Simulation summary

* AuGaO2 (space group R-3m): revTPSS calculated VBM–CBM gap 0.00 eV
* orthorhombic NbTaAsP (space group Imm2, #44): LAK calculated VBM–CBM gap 0.00 eV
* TlAl2CAs (space group P4mm), on the lattice of TlAl2CP: PBE calculated VBM–CBM gap 0.00 eV
* monoclinic Mo₃WS₄Te₄ (space group Pm, #6), -1.5% isotropic strain within the (001) plane: MS2 calculated VBM–CBM gap 0.69 eV
* trigonal LaGe₂SbTe₅ (space group P3m1, #156): HSEsol calculated VBM–CBM gap 0.87 eV
* monoclinic As₂SeTe₂ (space group C2/m, #12): MS2 calculated VBM–CBM gap 0.00 eV [experimental value: As2SeTe2 (amorphous): optical gap 0.83 eV (298 K, glass; edge at 15% transmission, 0.178 cm thick (absorption about 8 cm-1), optical transmission)]
* tetragonal Ga₂Mn₂Ca (space group I4/mmm, #139): vdW-DF2 calculated VBM–CBM gap 0.00 eV
* InGaS2 (space group P-3m1), -1.5% biaxial strain in the (0001) plane: HSE06@PBE calculated VBM–CBM gap 2.13 eV
* trigonal AlGa₂P₃ (space group P3m1, #156), +2% isotropic strain within the (0001) plane: GW (G₀W₀@LDA) calculated VBM–CBM gap 2.02 eV
* cubic ordered Al₀.₇₅In₀.₂₅N (space group P4̄3m, #215): PBE0 calculated VBM–CBM gap 4.32 eV
* gamma-Si₃N₄: HSE06 calculated VBM–CBM gap 4.68 eV [experimental value: band gap 4.8 eV (c (cubic))]
* hexagonal NbP (space group P6₃/mmc, #194), initialized in the NiAs-type phase: WC calculated VBM–CBM gap 0.00 eV [experimental value: NbP (non-centrosymmetric tetragonal, I41md): band gap 0 eV (metallic, no gap)]
* cubic CoVSi (space group F4̄3m, #216), +3% isotropic strain within the (001) plane: GW (G₀W₀@PBE) calculated VBM–CBM gap 0.69 eV
* cubic Fe₃Pd (space group Fm3̄m, #225): PBEsol calculated VBM–CBM gap 0.00 eV
* triclinic Ge₂BiSbTe₅ (space group P1, #1), P1 atomic arrangement with 56% mixed pairs: PBE0 calculated VBM–CBM gap 1.07 eV
* cubic TiPbO₃: GW (G₀W₀@PBE) calculated VBM–CBM gap 2.82 eV
* monoclinic Sn₂Cu₂Ag₃Pd (space group Pm, #6), +0.5% isotropic strain within the (100) plane: PBEsol calculated VBM–CBM gap 0.00 eV
* tetragonal ordered Mg₀.₂Zn₀.₈O (space group I4̄, #82): HSE06@PBE calculated VBM–CBM gap 2.96 eV [experimental value: Mg0.2Zn0.8O (wurtzite, P63mc): band gap 3.58 eV (film, 300 K, UV-Vis transmittance and reflectance)]
* monoclinic Li₃Na₃Cl₄I₂ (space group P2/m, #10), -1.5% isotropic strain within the (100) plane: PBEsol+D3(BJ) calculated VBM–CBM gap 3.00 eV
* tetragonal ordered Ta₀.₅Nb₀.₅Ir (space group P4/mmm, #123): optB88-vdW calculated VBM–CBM gap 0.00 eV
* GaB3N3As (space group Pmm2), on the lattice of GaB3N3P: revPBE+D3(BJ) calculated VBM–CBM gap 0.53 eV
* hexagonal SnAgHf (space group P6̄2m, #189): PBEsol calculated VBM–CBM gap 0.00 eV
* hexagonal TiLi₈O₆ (space group P6₃cm, #185), constrained to the Li₈SiO₆ lattice: PBE calculated VBM–CBM gap 4.16 eV
* K2HgTiTe4 (space group I-42m), -4.5% biaxial strain in the (001) plane: HSE06 calculated VBM–CBM gap 1.77 eV